Simulation summary

With HSE06@PBE, we obtain for Sb2SSeI2 (Pmn21) (+3.6% shear strain between [100] and [001]) a computed minimum vertical band gap of 2.127 eV. Calculations on rhombohedral Bi2Se3 (R-3m) with PBE+D3(BJ) yield a shear modulus (VRH average) of 24.16 GPa, a Hill Young's modulus E_H of 60.15 GPa, an elastic stiffness constant C11 of 87.13 GPa, an elastic stiffness constant C12 of 23.67 GPa and an elastic stiffness constant C13 of 25.25 GPa. In the lab, Bi2Se3 (R-3m) shows a Young's modulus of 110.2 GPa (Se-deficient, Bi-rich, c-axis-oriented film on InP(111), nanoindentation). With r2SCAN, we obtain for TaAlO4 (C2/m) (-0.75% uniaxial strain along [010]) an a of 12.18 angstrom, a lattice parameter b of 3.753 angstrom, a lattice constant c of 6.473 angstrom, a ρ of 6.413 g/cm^3, a mean distance to the closest neighbouring atom of 1.861 angstrom and a min. Ta–1NN distance of 1.811 angstrom. Experiment gives TaAlO4 (C2/m) a = 12.135, b = 3.776, c = 6.449 Å (database entry for the structure in Z. Anorg. Allg. Chem. 596, on the paper's own axes). Experiment gives unstrained TaAlO4 (alumotantite, Pbcn) a density of 7.47 g/cm³. Calculations on fluorite ZrO2 with r2SCAN+rVV10 yield a computed band gap of 3.87 eV. In the lab, ZrO2 (Fm-3m) shows a band gap of 5.8 eV (cubic fluorite, indirect). With PBE+D3(BJ), we obtain for ordered NbW0.5Mo0.5S4 (Cm) (-2.4% biaxial strain in the (100) plane) a computed band gap of 0.00 eV. Calculations on BaYMnO4 (Pnma) with PBE+U yield a maximum atom-resolved spin moment of 3.730 μ_B. With PBEsol, we obtain for Ba3Si4 (P42/mnm) (+1.5% biaxial strain in the (110) plane) an a of 8.415 angstrom, a lattice constant c of 11.98 angstrom, a ρ of 4.107 g/cm^3, a mean distance to the closest neighbouring atom of 2.822 angstrom, a min. Si–1NN distance of 2.420 angstrom and a maximum first-shell bond length around silicon of 2.444 angstrom. When unstrained Ba3Si4 (P42/mnm) is measured, a = 8.523, c = 11.832 Å. Calculations on ordered HgS0.5Se0.5 (R-3m) with LDA yield a D(E) averaged from about 0.2 eV below to about 0.2 eV above E_F of 0.527 states/eV per atom and a Fermi velocity averaged over the Fermi surface of 5.395 10⁵ m/s. With LDA, we obtain for Mo2WNbS8 (Cm) (at 4.5 GPa) a computed band gap of 0.00 eV. With r2SCAN, we obtain for NaLaHfSnO6 (I-4) (-1.6% uniaxial strain along [110]) a volume of 12.9 Å3/atom. With PET-MAD-S 1.6 (machine-learned potential), we obtain for rock-salt PbSe (Fm-3m) (remark: without LO-TO splitting) a highest optical phonon frequency at Γ of 45 cm-1. Experimentally, it has a zone-centre TO phonon of 44 cm⁻¹ (300 K). Calculations on ordered MoSe1.5Te0.5 (P3m1) with optB88-vdW yield a lowest optical-branch frequency at the BZ center (negative for an imaginary mode) of 19.88 cm-1. Calculations on FePd6Au (P4/mmm) (+1% biaxial strain in the (110) plane) with PBE yield a volume of 15.5 Å3/atom. With PBE+U, we obtain for MgEuGe (Pnma) an a of 7.782 angstrom, a lattice parameter b of 4.602 angstrom and a lattice constant c of 8.504 angstrom. With r2SCAN+D3(BJ), we obtain for α-Sn (Fd-3m) a Fermi-level density of states of 0.010 states/eV per atom. With PBE, we obtain for Sn5In2 (C2/m) (+2% uniaxial strain along [100]) a maximum first-shell bond length around indium of 3.960 angstrom.